How well do first-principles methods describe Cs2ThCl6 (P-3m1)?

### Lattice constant c
| source | value | notes |
|---|---|---|
| DFT-r2SCAN | 6.09 Å | calculated |
| expt. | 6.038 Å | diffraction |
| expt. | 6.026 Å | K2GeF6 type |